At the r2SCAN level, Ga₄Co₈Sc₁₈GeSi (P4/mmm, #123) shows a volume of 17.8 Å^3/atom. According to r2SCAN, PbSc₂C MAX phase has a G of 62 GPa and a tensile modulus of 152 GPa. According to r2SCAN, Pb₇La (Fm3̄m, #225) has a volume of 30.8 Å^3/atom. According to r2SCAN, BN (P6₃/mmc, #194) has a computed Eg^dir of 5.31 eV. Measurements on BN (hexagonal (layered), P63/mmc) find a smallest direct gap of 6.42 eV (film, 300 K, photocurrent excitation spectroscopy). At the r2SCAN+rVV10 level, Sn₄Rb₃CsI₁₂ (Im3̄, #204) shows a magnetization M of 0.00 μ_B/atom. At the r2SCAN level, Tl₂Pd₅Y (I4/mmm, #139) shows a G of 25 GPa and a tensile modulus of 64 GPa. According to HSE06, AgSmS₂ (Pnma, #62) (remark: 4f levels left out) has a computed Eg of 3.13 eV. According to r2SCAN, Mg3Pt5B (P-62m) has a density of 13.40 g/cc, a cohesive energy of 5.13 eV/atom and a Fermi-level density of states of 0.253 per eV per atom. At the optB86b-vdW level, MgKAs (P4/nmm, #129) shows a volume of 26.5 Å^3/atom. At the r2SCAN level, InTi2N2 (P4/nmm) shows a density of 5.99 g/cc, a cohesive energy of 5.69 eV/atom and a Fermi-level density of states of 0.423 per eV per atom. At the PBEsol level, YRhZrRuTe2 (R3m) shows a volume of 21.2 Å^3/atom. According to r2SCANh, Al₂MgSe₄ (R3̄m, #166) has a magnetization M of 0.00 μ_B/atom.